Calculated properties

Q: What does GFN1-xTB (tight binding) give for monoclinic Ni4Si3Ge (space group Pm, No. 6) ((010) plane strained biaxially by -1.5%) (remark: doubtful: it relaxed to a cell whose proportions differ from the given one's by over 8%)?
A: The volume per atom is 13.7 Å3/atom.

Task: estimate the DFT (PBE) result for rock-salt YAs (space group Fm-3m, No. 225).
Answer: volume per atom 24.7 Å3/atom
Experiment gives it a volume of 24.21 Å³/atom (diffraction).

Q: What does r²SCAN+rVV10 give for trigonal ZnGe2SnO5 (space group P3m1, No. 156)?
A: The volume per atom is 14.6 Å3/atom.

Task: estimate the DFT (PBE) result for trigonal MgZn3O4 (space group P3m1, No. 156) ((0001) plane strained biaxially by +0.5%).
Answer: volume per atom 12.4 Å3/atom

Q: What does r²SCAN+D3(BJ) give for CdHgSSe (space group P3m1)?
A: The volume per atom is 27.1 Å3/atom.

Task: estimate the DFT (PBEsol) result for monoclinic In3AlP2As2 (space group Cm, No. 8) ((001) plane strained biaxially by +1%).
Answer: volume per atom 25.6 Å3/atom

Task: estimate the DFT (PBE) result for monoclinic SnPbGeSi3N8 (space group Pm, No. 6).
Answer: volume per atom 12.9 Å3/atom

Task: estimate the DFT (PBEsol) result for rhombohedral PdAu (space group R-3m, No. 166) ((0001) plane strained biaxially by +0.5%).
Answer: volume per atom 16.0 Å3/atom

Task: estimate the r2SCAN meta-GGA result for MgSnP2C2 (space group Pmm2).
Answer: volume per atom 19.0 Å3/atom

Q: What does revTPSS give for Sr3AsSb (space group Pm-3m) (at 2 GPa)?
A: The volume per atom is 37.3 Å3/atom.

Task: estimate the DFT-LDA result for rhombohedral Mg5SSe4 (space group R3m, No. 160).
Answer: volume per atom 25.2 Å3/atom

Task: estimate the PET-OMAD-S+D3(BJ) (machine-learned potential) result for trigonal BeZnO2 (space group P3m1, No. 156) (uniaxial strain ε = -1% along [1-100]).
Answer: volume per atom 9.0 Å3/atom

Task: estimate the DFT (PBEsol) result for tetragonal V3PdCu3Mg (space group P4mm, No. 99).
Answer: volume per atom 13.2 Å3/atom

Q: What does DFT (PBE) give for cubic Ba2SnTiO6 (space group Fm-3m, No. 225) ((001) plane strained biaxially by +1%)?
A: The volume per atom is 14.0 Å3/atom.

Q: What does DFT (PBE) give for hexagonal MgCuO2 (space group P-6m2, No. 187)?
A: The volume per atom is 11.2 Å3/atom.

Task: estimate the PET-OMAD-S (machine-learned potential) result for beta-PbF2 ((001) plane strained biaxially by -1.2%).
Answer: volume per atom 16.9 Å3/atom
Experiment gives unstrained PbF2 (Fm-3m) a volume of 17.46 Å³/atom (diffraction).

Task: estimate the PET-OMat-S (machine-learned potential) result for trigonal GaAlSb2 (space group P3m1, No. 156).
Answer: volume per atom 30.1 Å3/atom

Q: What does MACE-MPA-0+D3(BJ) (machine-learned potential) give for Ag2TeO3 (space group Pma2)?
A: The volume per atom is 14.9 Å3/atom.
As measured, Ag2TeO3 (P21/c) has a volume of 15.13 Å³/atom (diffraction).

Task: estimate the DFT (PBE) result for monoclinic Mg3CdZn2O6 (space group Cm, No. 8).
Answer: volume per atom 13.0 Å3/atom

Task: estimate the DFT (PBEsol) result for orthorhombic Pd2GeSi (space group Pmn21, No. 31) (uniaxial strain ε = -0.75% along [001]).
Answer: volume per atom 15.2 Å3/atom

Task: estimate the DFT-LDA result for orthorhombic WMoRu5Ir (space group Amm2, No. 38).
Answer: volume per atom 13.7 Å3/atom

Q: What does DFT (PBEsol) give for Ba2Mn3As2O2 (space group I-4m2) (-1% uniaxial strain along [110])?
A: The volume per atom is 18.0 Å3/atom.

Task: estimate the MACE-MPA-0 (machine-learned potential) result for NaLiTe2 (space group P63/mmc) (+1.5% biaxial strain in the (0001) plane).
Answer: volume per atom 29.3 Å3/atom

Task: estimate the MACE-MPA-0 (machine-learned potential) result for monoclinic Si2GeC (space group Cm, No. 8) (uniaxial strain ε = +1% along [010]) (remark: doubtful: it relaxed to a cell whose proportions differ from the given one's by over 8%).
Answer: volume per atom 15.0 Å3/atom

Task: estimate the DFT-LDA result for AlAs.
Answer: volume per atom 22.4 Å3/atom
When it is measured, the volume is 22.67 Å³/atom (diffraction).

Q: What does DFT (PBEsol) give for hexagonal Sc2LuAlO6 (space group P-6m2, No. 187) (under 3 GPa pressure)?
A: The volume per atom is 11.6 Å3/atom.

Q: What does r2SCAN meta-GGA give for monoclinic Sn2Si3C4Ge (space group Cm, No. 8)?
A: The volume per atom is 14.5 Å3/atom.

Task: estimate the DFT-LDA result for B2 ZnTi.
Answer: volume per atom 14.3 Å3/atom

Task: estimate the PBE+U result for WCrO6 (space group P4mm).
Answer: volume per atom 14.1 Å3/atom

Task: estimate the DFT-LDA result for hexagonal MgZn (space group P-6m2, No. 187) ((0001) plane strained biaxially by -0.75%).
Answer: volume per atom 16.8 Å3/atom

Q: What does DFT (PBE) give for cubic BaZrO3?
A: The volume per atom is 15.1 Å3/atom.
When it is measured, the volume is 14.73 Å³/atom (diffraction).

Task: estimate the AM05 result for rhombohedral Hg2SeTe (space group R3m, No. 160).
Answer: volume per atom 32.4 Å3/atom